Co3SeSn2Te (R3m), -4.5% biaxial strain in the (10-10) plane by GGA-PBEsol → c lattice constant 13.48 Å, density 9.137 g/cm3, mean nearest-neighbor separation 2.360 Å, shortest Te–X distance (X in the first shell) 2.373 Å, largest Te–ligand distance in the first coordination shell 2.379 Å, relative change in the (10-10) interplanar spacing 4.428 %
Y3NiAlS7 (P63), -2% biaxial strain in the (0001) plane by GGA-PBE (remark: not the ground state; doubtful) → c lattice constant 6.238 Å, shortest Ni–X distance (X in the first shell) 2.424 Å, largest Ni–ligand distance in the first coordination shell 2.457 Å, relative change in the (0001) interplanar spacing 1.931 %
tetragonal Mg₂Pb₃Se₅ (No. 139), +0.8% uniaxial strain along [100] by GGA-PBE → c lattice constant 29.40 Å, density 6.551 g/cm3, mean nearest-neighbor separation 2.796 Å, shortest Mg–X distance (X in the first shell) 2.635 Å, largest Mg–ligand distance in the first coordination shell 3.032 Å, average strain perpendicular to the loading direction -0.226 %
Mg2TiSiO6 (R3), +2.4% uniaxial strain along [11-20] by GGA-PBEsol → c lattice constant 13.02 Å, density 3.897 g/cm3, mean nearest-neighbor separation 1.856 Å, shortest Si–X distance (X in the first shell) 1.751 Å, largest Si–ligand distance in the first coordination shell 1.918 Å, average strain perpendicular to the loading direction -0.599 %
rhombohedral HfTi₂Nb₂N₅ (No. 160), -1% uniaxial strain along [11-20] by r²SCAN → c lattice constant 38.20 Å, density 8.480 g/cm3, mean nearest-neighbor separation 2.167 Å, shortest N–X distance (X in the first shell) 2.122 Å, largest N–ligand distance in the first coordination shell 2.230 Å, average strain perpendicular to the loading direction 0.277 %
tetragonal Ag₂PbGeSe₄ (No. 82), -1% uniaxial strain along [110] by GGA-PBE → c lattice constant 12.68 Å, density 5.688 g/cm3, mean nearest-neighbor separation 2.555 Å, shortest Ag–X distance (X in the first shell) 2.672 Å, largest Ag–ligand distance in the first coordination shell 2.730 Å, average strain perpendicular to the loading direction 0.363 %
tetragonal Pb₂HfSnO₆ (No. 87), at 8 GPa by GGA-PBEsol (remark: doubtful) → c lattice constant 8.168 Å, mean distance between the hafnium site and the 6 closest atoms 2.039 Å
EuPd2Sn2 (P4/nmm), -1.5% biaxial strain in the (100) plane by GGA-PBEsol → c lattice constant 10.53 Å, density 9.218 g/cm3, mean nearest-neighbor separation 2.754 Å, shortest Eu–X distance (X in the first shell) 3.379 Å, largest Eu–ligand distance in the first coordination shell 3.563 Å, relative change in the (100) interplanar spacing 1.656 % [expt.: unstrained EuPd2Sn2 (P4/nmm): a = 4.624, c = 10.458 Å (single crystal, single-crystal X-ray diffraction)]
rhombohedral Mg₂Pt₃O₈ (No. 166), +1% biaxial strain in the (10-10) plane by GGA-PBEsol → c lattice constant 14.66 Å, density 8.205 g/cm3, mean nearest-neighbor separation 2.036 Å, shortest O–X distance (X in the first shell) 2.002 Å, largest O–ligand distance in the first coordination shell 2.234 Å, relative change in the (10-10) interplanar spacing -0.744 %
Cu2SSe (P3m1), -1% biaxial strain in the (100) plane by GGA-PBEsol → c lattice constant 16.74 Å, density 5.650 g/cm3, mean nearest-neighbor separation 2.280 Å, shortest Cu–X distance (X in the first shell) 2.261 Å, largest Cu–ligand distance in the first coordination shell 2.826 Å, relative change in the (100) interplanar spacing 1.344 %
CdHgS2 (P3m1), +1.6% biaxial strain in the (10-10) plane by GGA-PBEsol → c lattice constant 6.859 Å, density 6.137 g/cm3, mean nearest-neighbor separation 2.544 Å, shortest Hg–X distance (X in the first shell) 2.555 Å, largest Hg–ligand distance in the first coordination shell 2.564 Å, relative change in the (10-10) interplanar spacing -1.821 %
Ta6CN2 (P312), +1.6% biaxial strain in the (10-10) plane by r²SCAN → c lattice constant 5.001 Å, density 15.12 g/cm3, mean nearest-neighbor separation 2.168 Å, shortest C–X distance (X in the first shell) 2.172 Å, largest C–ligand distance in the first coordination shell 2.204 Å, relative change in the (10-10) interplanar spacing -1.160 %